Computed values

## tetragonal Li2PtF6 (P42/mnm), (001) face, 13.7 Å film
HSE06@PBE results
calculated Eg: 4.61 eV

## trigonal CdHgTe2 (P3m1), (11-20) face, 11.5 Å film
HSE06 hybrid DFT results
calculated Eg: 1.58 eV

## Fe3Al (Fm-3m), (110) surface, 8.1 Å film
DFT (PBE) results
calculated Eg: 0.00 eV
experiment: bulk Fe3Al (Fm-3m): band gap 0 eV (metallic, no gap)

## tetragonal Ge (I4/mmm), (101) face, 10.3 Å film, hydrogen-capped
HSEsol results
calculated Eg: 1.08 eV

## orthorhombic MgCd2ZnO4 (Amm2)
r2SCAN+rVV10 results
calculated Eg: 0.92 eV

## orthorhombic W2MoSi6 (C222)
HSEsol results
calculated Eg: 0.35 eV

## TiO2 (Pnma)
HSE06 hybrid DFT results
calculated Eg: 4.54 eV
experiment: TiO2 (phase not stated): band gap 3.2 eV (pure)

## MoRh (P-6m2), (11-20) surface, 8.2 Å film
DFT (PBEsol) results
calculated Eg: 0.00 eV
experiment: bulk MoRh (phase not stated): band gap 0 eV (a metal, no gap)

## monoclinic Al3SbP2 (Cc)
HSE03 results
calculated Eg: 1.70 eV

## Ag, (001) thin film, about 12 Å thick, with Pt for the outermost Ag
revPBE results
calculated Eg: 0.00 eV

## cubic SrTiO3
HSE06 hybrid DFT results
calculated Eg: 3.34 eV
experiment: band gap 3.2 eV (powder, photoelectrochemical photocurrent spectrum)

## tetragonal Sc4InN5 (I4/m), (001) face, 4.5 Å film
r2SCAN+rVV10 results
calculated Eg: 1.88 eV

## orthorhombic Li4GeS3O (Cmc21)
HSE06@PBE results
calculated Eg: 2.86 eV

## full-Heusler NbFe2Al, (110) face, 4.2 Å film
DFT (PBEsol) results
remark: doubtful
calculated Eg: 0.00 eV

## InTe (P63/mmc), sheet, 2 layers
LDA (VWN) results
calculated Eg: 0.85 eV
experiment: InTe (P63/mmc): band gap 1.8 eV (film, 2 layers, scanning tunnelling spectroscopy)

## monoclinic TaMo2S5Se (Cm)
optB88-vdW results
calculated Eg: 0.00 eV